DFT results

## intermetallic Co$_{2}$Ag in P$\bar{3}$m1
EAM (force field) results
C44: 46.04 GPa
Poisson's ratio (Voigt–Reuss–Hill average): 0.349
longitudinal sound velocity v$_{l}$ (polycrystalline): 4.877 km/s
transverse elastic wave velocity in the polycrystal: 2.348 km/s
Θ$_{D}$ (elastic): 331.2 K

## ordered W$_{0.5}$Mo$_{0.5}$Co$_{3}$ in P$\bar{6}$m2
PET-OMat-S (machine-learned potential) results
C44: 116.1 GPa

## In2PSb in P-4m2
DFT (PBE) results
remark: doubtful
C44: 29.24 GPa
Poisson's ratio (Voigt–Reuss–Hill average): 0.297
Vickers hardness predicted by an empirical model: 3.235 GPa
longitudinal sound velocity v$_{l}$ (polycrystalline): 3.824 km/s
transverse elastic wave velocity in the polycrystal: 2.053 km/s
Θ$_{D}$ (elastic): 216.7 K

## fcc Ti
DFT-LDA results
C44: 57.26 GPa
Poisson's ratio (Voigt–Reuss–Hill average): 0.374
longitudinal sound velocity v$_{l}$ (polycrystalline): 5.790 km/s
transverse elastic wave velocity in the polycrystal: 2.594 km/s
Θ$_{D}$ (elastic): 345.3 K
measured: Ti (P63/mmc): Poisson's ratio = 0.345 (polycrystal), longitudinal speed of sound = 6.07 km/s (298 K), transverse speed of sound = 3.12 km/s (at room temperature); Ti (phase not stated): Debye temperature = 420 K (low temperature limit)

## intermetallic Y$_{2}$Tl$_{5}$In in I4/mmm
DFT (PBE) results
C44: 18.08 GPa
Poisson's ratio (Voigt–Reuss–Hill average): 0.352
longitudinal sound velocity v$_{l}$ (polycrystalline): 2.609 km/s
transverse elastic wave velocity in the polycrystal: 1.246 km/s
Θ$_{D}$ (elastic): 139.1 K

## ordered Sn$_{0.5}$Si$_{0.5}$O$_{2}$ in I4$_{1}$md
DFT (PBEsol) results
remark: doubtful
C44: 97.60 GPa

## BaHF in F-43m
DFT-LDA results
C44: 27.71 GPa
Poisson's ratio (Voigt–Reuss–Hill average): 0.293
longitudinal sound velocity v$_{l}$ (polycrystalline): 4.286 km/s
transverse elastic wave velocity in the polycrystal: 2.321 km/s
Θ$_{D}$ (elastic): 289.3 K

## 4H-SZn in P6$_{3}$mc, initialized in form 2 of P63mc
MACE-MPA-0 (machine-learned potential) results
C44: 26.19 GPa
energy per atom referenced to form 1 in space group P63mc: 1.01 meV/atom

## As$_{2}$In$_{3}$P in P3m1
DFT (PBEsol) results
remark: doubtful
C44: 23.36 GPa
Poisson's ratio (Voigt–Reuss–Hill average): 0.312
Vickers hardness predicted by an empirical model: 3.805 GPa
longitudinal sound velocity v$_{l}$ (polycrystalline): 4.187 km/s
transverse elastic wave velocity in the polycrystal: 2.188 km/s
Θ$_{D}$ (elastic): 241.1 K

## Co2NiIn in I4/mmm
PET-OMat-S (machine-learned potential) results
C44: 66.39 GPa
Poisson's ratio (Voigt–Reuss–Hill average): 0.361
longitudinal sound velocity v$_{l}$ (polycrystalline): 4.782 km/s
transverse elastic wave velocity in the polycrystal: 2.228 km/s
Θ$_{D}$ (elastic): 316.7 K

## thallium gallium phosphide (TlGa$_{2}$P$_{3}$) in I$\bar{4}$m2
PET-OMat-S (machine-learned potential) results
C44: 47.94 GPa
Poisson's ratio (Voigt–Reuss–Hill average): 0.256
longitudinal sound velocity v$_{l}$ (polycrystalline): 4.587 km/s
transverse elastic wave velocity in the polycrystal: 2.626 km/s
Θ$_{D}$ (elastic): 304.7 K

## ordered CdS$_{0.5}$Se$_{0.5}$ in P3m1
SevenNet-0 (machine-learned potential) results
C44: 12.81 GPa

## AlCTa$_{2}$ in R$\bar{3}$m
PET-MAD-S 1.6 (machine-learned potential) results
C44: 106.0 GPa
Poisson's ratio (Voigt–Reuss–Hill average): 0.232
longitudinal sound velocity v$_{l}$ (polycrystalline): 5.034 km/s
transverse elastic wave velocity in the polycrystal: 2.973 km/s
Θ$_{D}$ (elastic): 403.8 K
measured: AlCTa2 (211 MAX phase, P63/mmc): Poisson's ratio = 0.2, longitudinal speed of sound = 5350 m/s, transverse speed of sound = 3250 m/s, Debye temperature = 326 K (calorimetric)

## titanium niobium vanadium nitride (Ti$_{2}$Nb$_{2}$VN$_{5}$) in R3m
MACE-MPA-0 (machine-learned potential) results
C44: 181.0 GPa
Poisson's ratio (Voigt–Reuss–Hill average): 0.297
longitudinal sound velocity v$_{l}$ (polycrystalline): 8.078 km/s
transverse elastic wave velocity in the polycrystal: 4.341 km/s
Θ$_{D}$ (elastic): 672.1 K

## hafnium tantalum nitride (Hf$_{4}$TaN$_{5}$) in I4/mmm
PET-MAD-S 1.6 (machine-learned potential) results
C44: 62.25 GPa
Poisson's ratio (Voigt–Reuss–Hill average): 0.300
longitudinal sound velocity v$_{l}$ (polycrystalline): 5.243 km/s
transverse elastic wave velocity in the polycrystal: 2.800 km/s
Θ$_{D}$ (elastic): 413.3 K

## Hf2Zr2N3 in R3m
PET-OMat-S (machine-learned potential) results
C44: 69.94 GPa
Poisson's ratio (Voigt–Reuss–Hill average): 0.290
longitudinal sound velocity v$_{l}$ (polycrystalline): 5.625 km/s
transverse elastic wave velocity in the polycrystal: 3.061 km/s
Θ$_{D}$ (elastic): 425.6 K

## cesium lithium indium chloride (Cs$_{2}$LiInCl$_{6}$) in P4/mmm
MACE-MPA-0 (machine-learned potential) results
remark: doubtful: it relaxed to a cell whose proportions differ from the given one's by over 8%
C44: 3.81 GPa

## ordered Sn$_{0.4375}$Si$_{0.5625}$ in R3m
SevenNet-l3i5 (machine-learned potential) results
C44: 21.76 GPa

## indium gallium aluminum arsenide (InGaAlAs$_{3}$) in P3m1
DFT (PBE) results
C44: 29.38 GPa
Poisson's ratio (Voigt–Reuss–Hill average): 0.259
Vickers hardness predicted by an empirical model: 4.941 GPa
longitudinal sound velocity v$_{l}$ (polycrystalline): 4.618 km/s
transverse elastic wave velocity in the polycrystal: 2.634 km/s
Θ$_{D}$ (elastic): 295.7 K

## TaAs in I41md
MACE-MPA-0 (machine-learned potential) results
C44: 137.7 GPa

## tantalum molybdenum silicide (Ta$_{2}$MoSi$_{6}$) in I4/mmm
MACE-MPA-0 (machine-learned potential) results
C44: 146.8 GPa
Poisson's ratio (Voigt–Reuss–Hill average): 0.226
longitudinal sound velocity v$_{l}$ (polycrystalline): 6.964 km/s
transverse elastic wave velocity in the polycrystal: 4.144 km/s
Θ$_{D}$ (elastic): 565.0 K

## W3Mo4 in R3m
PET-OMAD-S (machine-learned potential) results
C44: 110.8 GPa
Poisson's ratio (Voigt–Reuss–Hill average): 0.332
longitudinal sound velocity v$_{l}$ (polycrystalline): 5.383 km/s
transverse elastic wave velocity in the polycrystal: 2.699 km/s
Θ$_{D}$ (elastic): 361.4 K

## Mg$_{3}$SeTe$_{2}$ in I$\bar{4}$m2
MACE-MPA-0 (machine-learned potential) results
C44: 18.70 GPa
Poisson's ratio (Voigt–Reuss–Hill average): 0.344
longitudinal sound velocity v$_{l}$ (polycrystalline): 4.060 km/s
transverse elastic wave velocity in the polycrystal: 1.979 km/s
Θ$_{D}$ (elastic): 209.2 K

## ordered W$_{0.5}$Mo$_{0.5}$O$_{3}$ in P4/nmm
PET-MAD-S 1.6 (machine-learned potential) results
C44: 45.75 GPa
Poisson's ratio (Voigt–Reuss–Hill average): 0.228
longitudinal sound velocity v$_{l}$ (polycrystalline): 6.279 km/s
transverse elastic wave velocity in the polycrystal: 3.726 km/s
Θ$_{D}$ (elastic): 508.9 K